Simulation summary

cubic perovskite BaMoO3 (space group Pm-3m) by r2SCAN → formation energy -2.66 eV per atom; vs observed: formation enthalpy -1227 kJ/mol, or -2.543 eV per atom (give or take 0.031, at 298 K, by bomb calorimetry and emf)
TaFe4Zn (space group F-43m) by MACE-MPA-0 (machine-learned potential) → volume 12.9 Å³ per atom
CrNi3 (space group I4/mmm) by PBEsol+DMFT → largest lasting moment of a d shell in the paramagnet 1.622 μB, largest instantaneous moment of a d shell 2.587 μB, mass enhancement of the quasiparticles 2.595
KV2S2O (space group P4/mmm), +1.6% biaxial strain in the (001) plane, other dimensions held by HSE06 → calculated band gap 0.00 eV
C14H8O2 (space group P21/c) by r2SCAN0 → calculated smallest direct gap 4.351 eV
PtIrGeSi (space group Pm) by r2SCAN → formation energy -0.62 eV per atom
InAl5SbAs5 (space group P3m1) by SevenNet-0 (machine-learned potential) → volume 25.6 Å³ per atom
ordered Sc2In0.5Ga0.5C (space group R-3m) by PET-MAD-S 1.6 (machine-learned potential) → bulk modulus 77 GPa
C3H5NS2 (space group P-1), at 6 GPa by PBE0 → calculated smallest direct gap 4.106 eV
CrSn (space group P213) by PBEsol (remark: not the ground state) → formation energy 0.34 eV per atom
Ba2Cu2BiAs (space group Pmma) by r2SCAN → volume 28.1 Å³ per atom
RuVCoGa (space group F-43m) by HSE06 → volume 12.8 Å³ per atom
Nb5Cu3 (space group P4/mmm) by PET-OMAD-S (machine-learned potential) → elastic constant C44 72.67 GPa, Poisson's ratio (Hill average) 0.406, longitudinal speed of sound in a polycrystal 4.849 km/s, transverse speed of sound in a polycrystal 1.933 km/s, elastic Debye temperature 262.6 K
Hf3NiO (space group Cmcm) by GAM → density of states within about 0.2 eV of the Fermi level 0.670 states/eV per atom
NiCr2SnO6 (space group R3), -1.5% biaxial strain in the (11-20) plane by SevenNet-l3i5 (machine-learned potential) → energy relative to the unstrained cell 4.091 meV/atom, mean in-plane stress, positive in tension -4.061 GPa
ReW3O12 (space group Im-3m) by PET-OMat-S (machine-learned potential) → lowest optical phonon at the zone centre (negative if imaginary) 41.68 cm⁻¹